AgCoEu$_{2}$ (space group P4/mmm)
functional: DFT-PBEsol
remark: doubtful
volume: 21.9 A^3/atom

ordered W$_{0.25}$Mo$_{0.75}$Si$_{2}$ (space group C2/m), under biaxial strain of +1.6% in the (001) plane
functional: SevenNet-l3i5 (machine-learned potential)
volume: 13.8 A^3/atom

Mo2S3Se (space group P21/m), -2.4% biaxial strain in the (001) plane
functional: rev-vdW-DF2
volume: 17.9 A^3/atom

4H-silicon carbide, under biaxial strain of +0.75% in the (0001) plane
functional: DFT (LDA)
volume: 10.3 A^3/atom
experiment: unstrained SiC (R3m): volume 10.33 Å³/atom (diffraction)

ordered Ga$_{0.75}$Al$_{0.25}$As (space group P3m1)
functional: DFT (LDA)
volume: 22.3 A^3/atom

Al$_{2}$BiLuO$_{6}$ (space group P4/mmm)
functional: DFT (r2SCAN)
volume: 10.2 A^3/atom

Zn$_{4}$W$_{3}$Zr$_{3}$ (space group Amm2)
functional: PET-OMAD-S (machine-learned potential)
volume: 16.4 A^3/atom

NbTi$_{2}$Hf$_{2}$N$_{5}$ (space group R3m), under biaxial strain of +1% in the (0001) plane
functional: DFT-PBE
volume: 10.8 A^3/atom

Al$_{2}$Zn$_{2}$Na (space group I4/mmm)
functional: DFT (LDA)
volume: 18.1 A^3/atom

ordered Sn$_{0.5}$Ge$_{2.5}$Pb$_{2}$ (space group I$\bar{4}$)
functional: rSCAN
volume: 31.6 A^3/atom

Ru$_{2}$BiKO$_{6}$ (space group P4/mmm)
functional: DFT-PBEsol
volume: 11.9 A^3/atom

CdZnTe2 (space group R3m)
functional: DFT-PBE
volume: 32.9 A^3/atom